DFT results

DFT (r2SCAN) gives PdSr (Cmcm) (remark: metallic, and in good metals electrons carry most of the heat) an electronic thermal conductivity κe at 300 K estimated using the Wiedemann-Franz law of 27 W m-1 K-1, a Pugh's ductility index (B/G) of 2.06, a vl of 3.44 km s⁻¹, a sound velocity vT (shear mode) of 1.87 km s⁻¹, a Debye velocity of 2.09 km s⁻¹, a θD of 207 K and a κ_min of 0.44 W m-1 K-1.

DFT (r2SCAN) gives Ti₈CN₇ (Fm-3m) (remark: metallic, and in good metals electrons carry most of the heat) an electronic thermal conductivity κe at 300 K estimated using the Wiedemann-Franz law of 35 W m-1 K-1, a Pugh's ductility index (B/G) of 1.45, a vl of 10.3 km s⁻¹, a sound velocity vT (shear mode) of 6.15 km s⁻¹, a Debye velocity of 6.80 km s⁻¹, a θD of 954 K and a κ_min of 2.8 W m-1 K-1.

DFT (r2SCAN) gives Ir₂SmGe₂ (P4/nmm) (remark: metallic, and in good metals electrons carry most of the heat) an electronic thermal conductivity κe at 300 K estimated using the Wiedemann-Franz law of 15 W m-1 K-1, a Pugh's ductility index (B/G) of 3.06, a vl of 4.45 km s⁻¹, a sound velocity vT (shear mode) of 2.12 km s⁻¹, a Debye velocity of 2.39 km s⁻¹, a θD of 271 K and a κ_min of 0.70 W m-1 K-1.

DFT (r2SCAN) gives Zr₂Mg (R-3m) (remark: metallic, and in good metals electrons carry most of the heat) an electronic thermal conductivity κe at 300 K estimated using the Wiedemann-Franz law of 13 W m-1 K-1, a Pugh's ductility index (B/G) of 1.60, a vl of 5.21 km s⁻¹, a sound velocity vT (shear mode) of 3.04 km s⁻¹, a Debye velocity of 3.37 km s⁻¹, a θD of 350 K and a κ_min of 0.77 W m-1 K-1.

DFT (r2SCAN) predicts that Zr₃SbN (Cmcm) (remark: metallic, and in good metals electrons carry most of the heat) has an electronic thermal conductivity κe at 300 K estimated using the Wiedemann-Franz law of 13 W m-1 K-1, a Pugh's ductility index (B/G) of 2.09, a vl of 5.75 km s⁻¹, a sound velocity vT (shear mode) of 3.11 km s⁻¹, a Debye velocity of 3.47 km s⁻¹, a θD of 392 K and a κ_min of 0.96 W m-1 K-1.

DFT (r2SCAN) predicts that PdCuS₂ (Pmna) (remark: metallic, and in good metals electrons carry most of the heat) has an electronic thermal conductivity κe at 300 K estimated using the Wiedemann-Franz law of 24 W m-1 K-1, a Pugh's ductility index (B/G) of 6.34, a vl of 4.67 km s⁻¹, a sound velocity vT (shear mode) of 1.69 km s⁻¹, a Debye velocity of 1.92 km s⁻¹, a θD of 216 K and a κ_min of 0.64 W m-1 K-1.

DFT (r2SCAN) gives Ga₂Sc₂La (I4/mmm) (remark: metallic, and in good metals electrons carry most of the heat) a PBEsol Wiedemann-Franz electronic thermal conductivity κel at 300 K of 16 W m-1 K-1, a Pugh's ductility index (B/G) of 1.79, a vl of 4.78 km s⁻¹, a sound velocity vT (shear mode) of 2.71 km s⁻¹, a Debye velocity of 3.01 km s⁻¹, a θD of 310 K and a κ_min of 0.68 W m-1 K-1.

DFT (r2SCAN) predicts that Zn₅AgNi₄ (P4/mmm) (remark: metallic, and in good metals electrons carry most of the heat) has an electronic thermal conductivity κe at 300 K estimated using the Wiedemann-Franz law of 140 W m-1 K-1, a Pugh's ductility index (B/G) of 2.76, a vl of 4.96 km s⁻¹, a sound velocity vT (shear mode) of 2.45 km s⁻¹, a Debye velocity of 2.75 km s⁻¹, a θD of 354 K and a κ_min of 1.0 W m-1 K-1.

DFT (r2SCAN) predicts that Zr₂SbS (R3m) (remark: metallic, and in good metals electrons carry most of the heat) has an electronic thermal conductivity κe at 300 K estimated using the Wiedemann-Franz law of 19 W m-1 K-1, a Pugh's ductility index (B/G) of 1.88, a vl of 5.52 km s⁻¹, a sound velocity vT (shear mode) of 3.08 km s⁻¹, a Debye velocity of 3.43 km s⁻¹, a θD of 371 K and a κ_min of 0.86 W m-1 K-1.

DFT (r2SCAN) gives GaCa₂Ge (Amm2) (remark: metallic, and in good metals electrons carry most of the heat) an electronic thermal conductivity κe at 300 K estimated using the Wiedemann-Franz law of 20 W m-1 K-1, a Pugh's ductility index (B/G) of 1.25, a vl of 5.19 km s⁻¹, a sound velocity vT (shear mode) of 3.23 km s⁻¹, a Debye velocity of 3.56 km s⁻¹, a θD of 361 K and a κ_min of 0.75 W m-1 K-1.

DFT (r2SCAN) predicts that Sr4Ag2N (I4/mmm) (remark: metallic, and in good metals electrons carry most of the heat) has an electronic thermal conductivity κe at 300 K estimated using the Wiedemann-Franz law of 23 W m-1 K-1, a Pugh's ductility index (B/G) of 2.12, a vl of 3.47 km s⁻¹, a sound velocity vT (shear mode) of 1.87 km s⁻¹, a Debye velocity of 2.08 km s⁻¹, a θD of 198 K and a κ_min of 0.41 W m-1 K-1.

DFT (r2SCAN) gives GaV₄C₂P (P-6m2) (remark: metallic, and in good metals electrons carry most of the heat) an electronic thermal conductivity κe at 300 K estimated using the Wiedemann-Franz law of 26 W m-1 K-1, a Pugh's ductility index (B/G) of 1.47, a vl of 8.09 km s⁻¹, a sound velocity vT (shear mode) of 4.83 km s⁻¹, a Debye velocity of 5.34 km s⁻¹, a θD of 706 K and a κ_min of 1.9 W m-1 K-1.

DFT (r2SCAN) gives Rh₃Si₄ (Pnma) (remark: metallic, and in good metals electrons carry most of the heat) a PBEsol Wiedemann-Franz electronic thermal conductivity κel at 300 K of 25 W m-1 K-1, a Pugh's ductility index (B/G) of 1.95, a vl of 6.85 km s⁻¹, a sound velocity vT (shear mode) of 3.78 km s⁻¹, a Debye velocity of 4.21 km s⁻¹, a θD of 518 K and a κ_min of 1.4 W m-1 K-1.

DFT (r2SCAN) gives Mo₃Nb₄Ta (P4/mmm) (remark: metallic, and in good metals electrons carry most of the heat) an electronic thermal conductivity κe at 300 K estimated using the Wiedemann-Franz law of 76 W m-1 K-1, a Pugh's ductility index (B/G) of 3.34, a vl of 5.39 km s⁻¹, a sound velocity vT (shear mode) of 2.50 km s⁻¹, a Debye velocity of 2.81 km s⁻¹, a θD of 325 K and a κ_min of 0.87 W m-1 K-1.

DFT (r2SCAN) predicts that Au₄SrSb (F-43m) (remark: metallic, and in good metals electrons carry most of the heat) has a PBEsol Wiedemann-Franz electronic thermal conductivity κel at 300 K of 9.1 W m-1 K-1, a Pugh's ductility index (B/G) of 4.76, a vl of 3.09 km s⁻¹, a sound velocity vT (shear mode) of 1.25 km s⁻¹, a Debye velocity of 1.42 km s⁻¹, a θD of 151 K and a κ_min of 0.40 W m-1 K-1.

DFT (r2SCAN) predicts that hcp Cu (P63/mmc) (remark: metallic, and in good metals electrons carry most of the heat) has an electronic thermal conductivity κe at 300 K estimated using the Wiedemann-Franz law of 330 W m-1 K-1, a Pugh's ductility index (B/G) of 2.96, a vl of 5.06 km s⁻¹, a sound velocity vT (shear mode) of 2.44 km s⁻¹, a Debye velocity of 2.74 km s⁻¹, a θD of 363 K and a κ_min of 1.1 W m-1 K-1. As measured, Cu (Fm-3m) has a longitudinal speed of sound of 4.66 km/s (ultrasonic), a transverse speed of sound of 2325 m/s, or 2.325 km/s (298 K, annealed), a mean speed of sound of 2.612 km/s (Debye average of CRC Handbook measured speeds) and a Debye temperature of 343 K (low-temperature value).

DFT (r2SCAN) predicts that Zn₂AuAg (Fm-3m) (remark: metallic, and in good metals electrons carry most of the heat) has an electronic thermal conductivity κe at 300 K estimated using the Wiedemann-Franz law of 110 W m-1 K-1, a Pugh's ductility index (B/G) of 4.60, a vl of 3.70 km s⁻¹, a sound velocity vT (shear mode) of 1.52 km s⁻¹, a Debye velocity of 1.72 km s⁻¹, a θD of 205 K and a κ_min of 0.60 W m-1 K-1.

DFT (r2SCAN) predicts that Pt₂Pd (I4/mmm) (remark: metallic, and in good metals electrons carry most of the heat) has an electronic thermal conductivity κe at 300 K estimated using the Wiedemann-Franz law of 67 W m-1 K-1, a Pugh's ductility index (B/G) of 3.87, a vl of 4.16 km s⁻¹, a sound velocity vT (shear mode) of 1.82 km s⁻¹, a Debye velocity of 2.06 km s⁻¹, a θD of 248 K and a κ_min of 0.71 W m-1 K-1.

DFT (r2SCAN) predicts that W₆VTi (P4/mmm) (remark: metallic, and in good metals electrons carry most of the heat) has an electronic thermal conductivity κe at 300 K estimated using the Wiedemann-Franz law of 140 W m-1 K-1, a Pugh's ductility index (B/G) of 2.66, a vl of 5.07 km s⁻¹, a sound velocity vT (shear mode) of 2.54 km s⁻¹, a Debye velocity of 2.85 km s⁻¹, a θD of 340 K and a κ_min of 0.91 W m-1 K-1.

DFT (r2SCAN) predicts that Zr₈C₄O₃ (C2/m) (remark: metallic, and in good metals electrons carry most of the heat) has an electronic thermal conductivity κe at 300 K estimated using the Wiedemann-Franz law of 15 W m-1 K-1, a Pugh's ductility index (B/G) of 1.61, a vl of 7.35 km s⁻¹, a sound velocity vT (shear mode) of 4.28 km s⁻¹, a Debye velocity of 4.75 km s⁻¹, a θD of 595 K and a κ_min of 1.6 W m-1 K-1.

DFT (r2SCAN) gives SnNi₂Sc₂ (P4/mbm) (remark: metallic, and in good metals electrons carry most of the heat) an electronic thermal conductivity κe at 300 K estimated using the Wiedemann-Franz law of 27 W m-1 K-1, a Pugh's ductility index (B/G) of 2.56, a vl of 5.15 km s⁻¹, a sound velocity vT (shear mode) of 2.61 km s⁻¹, a Debye velocity of 2.92 km s⁻¹, a θD of 340 K and a κ_min of 0.88 W m-1 K-1.

DFT (r2SCAN) gives In₃AuBa₂ (Cm) (remark: metallic, and in good metals electrons carry most of the heat) an electronic thermal conductivity κe at 300 K estimated using the Wiedemann-Franz law of 5.9 W m-1 K-1, a Pugh's ductility index (B/G) of 2.14, a vl of 2.86 km s⁻¹, a sound velocity vT (shear mode) of 1.54 km s⁻¹, a Debye velocity of 1.71 km s⁻¹, a θD of 162 K and a κ_min of 0.33 W m-1 K-1.

DFT (r2SCAN) predicts that GaZrIr₂ (I4/mmm) (remark: metallic, and in good metals electrons carry most of the heat) has an electronic thermal conductivity κe at 300 K estimated using the Wiedemann-Franz law of 64 W m-1 K-1, a Pugh's ductility index (B/G) of 2.62, a vl of 4.88 km s⁻¹, a sound velocity vT (shear mode) of 2.46 km s⁻¹, a Debye velocity of 2.76 km s⁻¹, a θD of 327 K and a κ_min of 0.87 W m-1 K-1.

DFT (r2SCAN) predicts that Nb (Cccm) (remark: metallic, and in good metals electrons carry most of the heat) has an electronic thermal conductivity κe at 300 K estimated using the Wiedemann-Franz law of 20 W m-1 K-1, a Pugh's ductility index (B/G) of 6.70, a vl of 4.95 km s⁻¹, a sound velocity vT (shear mode) of 1.75 km s⁻¹, a Debye velocity of 1.98 km s⁻¹, a θD of 223 K and a κ_min of 0.67 W m-1 K-1. As measured, Nb (Im-3m) has a longitudinal speed of sound of 5068 m/s (293 K) and a Debye temperature of 275 K (low-temperature value). As measured, Nb (bcc, Im-3m) has a transverse speed of sound of 2.039 km/s (polycrystal, textured, <110> along BD).